First-principles data

MACE-MPA-0 (machine-learned potential) run on FeGe (Pm-3m, no. 221) finished: highest Γ-point phonon frequency of the simulation cell = 269.9 cm^-1
rVV10 run on Cu2SiCl6 (R3) finished: formation enthalpy = -0.87 eV/atom
HSE run on GaRuZn (Cmcm, no. 63) finished: calculated band gap Eg = 0.00 eV
optB88-vdW run on Ca4MgTe5 (R-3m) finished: calculated band gap Eg = 1.61 eV
HSE run on zinc-blende MgTe, uniaxially strained by +2% along [001] finished: calculated band gap Eg = 3.20 eV [measured: unstrained MgTe (F-43m): band gap 3.67 eV (2 K)]
r²SCAN+D3(BJ) run on TeSe2 (C2, no. 5) finished: V/N = 28.9 Å^3/atom
HSE run on Al4PBiSb2 (P-4m2, no. 115) finished: θD from elastic constants = 303.1 K
GGA-PBEsol run on Ni2In-type CoMnGe, uniaxially strained by -1.5% along [11-20] finished: net spin moment = 0.92 μB/atom [measured: unstrained CoMnGe (P63/mmc): net moment 0.927 μB/atom]
RPA@r²SCAN run on Ag2CuAl (P4mm) finished: formation enthalpy = -0.05 eV/atom
PET-OMAD-S+D3(BJ) (machine-learned potential) run on CuAu-type GaCuS2 finished: modulus of rigidity (Hill average) = 33.04 GPa, Young's modulus (Voigt–Reuss–Hill average) = 88.48 GPa, C11 = 145.6 GPa, C12 = 50.20 GPa, C13 = 78.26 GPa, C33 = 119.5 GPa
N12 run on K2RbNaOI2 (I4mm, no. 107) finished: calculated band gap Eg = 1.34 eV
EAM (force field) run on WMo2 (P-1) finished: V/N = 15.8 Å^3/atom
PET-OMat-S (machine-learned potential) run on AgPdSn (Amm2) finished: highest Γ-point phonon frequency of the simulation cell = 183.2 cm^-1
GGA-PBEsol run on α-SnS, biaxially strained by -2.4% in the (010) plane (remark: doubtful: it relaxed to a cell whose proportions differ from the given one's by over 8%) finished: calculated lowest direct bandgap = 0.547 eV [measured: unstrained SnS (orthorhombic, Pnma): smallest direct gap 1.3 eV (bulk)]
rVV10 run on SnSeTe (P-3m1, no. 164) (remark: without LO-TO splitting) finished: ω_max(Γ) = 151 cm^-1
PET-OMat-S (machine-learned potential) run on InNiZr2 (P4/mmm, no. 123) finished: compression modulus = 104 GPa
GGA-PBEsol run on Zr2IrCo3 (R-3m) finished: C33 = 382.6 GPa, C44 = 106.5 GPa, VRH Poisson's ratio = 0.294, isotropic aggregate VP = 5.817 km/s, aggregate shear-wave velocity VS = 3.144 km/s, θD from elastic constants = 433.5 K
r²SCAN run on SrPdF6 (Fm-3m), +3% biaxial strain in the (001) plane finished: lowest ω_opt(Γ) (< 0 if imaginary) = 24.30 cm^-1, relative permittivity εr (electronic contribution, averaged over directions) = 2.115, long-wavelength refractive index n∞ averaged over polarisation directions = 1.454, signed birefringence (nε − nω) = 0.004
r²SCAN+D3(BJ)-ATM run on Sc2BiLaO6 (R3, no. 146) finished: average electron effective mass = 0.67 mₑ
WC run on Cd2SnTe3 (Ama2, no. 40) finished: calculated band gap Eg = 0.00 eV
mBEEF run on Ti2Te (P63/mmc, no. 194) finished: formation enthalpy = -0.34 eV/atom
r²SCAN run on SrMgAu2Al2 (P-3m1) finished: V/N = 21.7 Å^3/atom
GGA-PBEsol run on Al3PAsSb (C222, no. 21), uniaxially strained by -1% along [010] finished: lowest ω_opt(Γ) (< 0 if imaginary) = 69.97 cm^-1, mean κ_lat (T = 300 K) = 21.48 W/m·K, direction-averaged lattice contribution to the thermal conductivity at 300 K with every element isotopically pure = 21.72 W/m·K
r²SCAN run on InBN2 (P-4m2, no. 115), at 1.5 GPa finished: lattice constant a = 2.926 Å, unit-cell parameter c = 4.653 Å, density = 6.404 g/cm3, avg. NN distance rNN = 1.780 Å, shortest N–neighbor distance in the first coordination shell = 1.670 Å, largest N–ligand distance in the first coordination shell = 1.670 Å
AM05 run on ordered Ta0.5Nb0.5Pt (C2/m, no. 12) finished: density of electronic states g(E) within roughly 0.4 eV on either side of the Fermi level = 0.789 states/eV per atom
HSE run on CrHf2N (P63/mmc, no. 194) (remark: not the ground state) finished: net spin moment = 1.05 μB/atom
HSE03 run on Sn2Ge4SiC (Fmm2, no. 42), uniaxially strained by +2.4% along [001] finished: lowest ω_opt(Γ) (< 0 if imaginary) = 83.36 cm^-1
r²SCAN+D3(BJ)-ATM run on Zn5MgS3Se3 (P3m1, no. 156), biaxially strained by +2.4% in the (0001) plane finished: relative permittivity εr (electronic contribution, averaged over directions) = 5.527, long-wavelength refractive index n∞ averaged over polarisation directions = 2.351, signed birefringence (nε − nω) = -0.042
EAM (force field) run on AgPtZr4 (P4/mmm, no. 123) finished: V/N = 21.2 Å^3/atom
SOGGA run on Ti3WCN (Amm2, no. 38) finished: calculated band gap Eg = 0.00 eV
r²SCAN run on In2Mg6N (P4/mmm, no. 123) finished: formation enthalpy = -0.31 eV/atom
r²SCAN run on NaRbTe (P-62m) finished: formation enthalpy = -0.96 eV/atom